DFT results

At the r²SCAN+D3(BJ) level, HfSn$_2$Te$_6$ [C2/m] (-1% [001] uniaxial strain) shows an atomic volume of 32 A^3/atom.
According to HSE06 hybrid DFT, Co$_3$IrSb$_4$Ti$_4$ [P$\bar{4}$3m] has a ρ$_{calc}$ of 8.505 g cm⁻³, a ⟨d$_{NN}$⟩ of 2.537 Å, a unit-cell parameter a of 5.892 Å and an avg. NN distance at the Sb site (10 neighbors) of 2.788 Å.
At the M06-SX level, BeSe (beryllium selenide) [P$\bar{3}$m1] (lattice parameters set to BeS values) shows a computed band gap of 3.4 eV. When unstrained BeSe (F-43m) is measured, the band gap is 4.0 eV.
According to DFT (PBEsol), Fe3Ir2PdNi6 [Pmm2] has a density of states within about 0.4 eV of the Fermi energy of 1.037 states/eV per atom, a spin polarisation near the Fermi level of -27.83 % and a maximum local spin moment of 2.966 μ_B.
At the r²SCAN+D3(BJ) level, Pt5SSe8Te [P3m1] (+1% biaxial strain in the (0001) plane) shows a unit-cell parameter a of 3.782 Å, a ρ$_{calc}$ of 9.322 g cm⁻³, a ⟨d$_{NN}$⟩ of 2.526 Å, a shortest center-to-vertex distance in the Te coordination polyhedron of 2.621 Å, a maximum first-shell bond length around tellurium of 2.621 Å and a strain perpendicular to the (0001) plane of -2.293 %.
At the DFT (PBEsol) level, PSbZn [R3m] shows a formation enthalpy of 0.1 eV atom⁻¹.
According to vdW-DF2, BeMg$_3$S$_4$ [I$\bar{4}$2m] has an effective mass of electrons of 0.27 mₑ.
At the vdW-DF-cx level, Ca3SiO [Pnma] (-2.25% uniaxial strain along [100]) (remark: doubtful: the gap is so narrow that the bands may be crossed or inverted) shows a computed minimum vertical band gap of 0.020 eV. As measured, unstrained Ca3SiO (Pnma) has a band gap of 0.87 eV (powder, diffuse reflectance).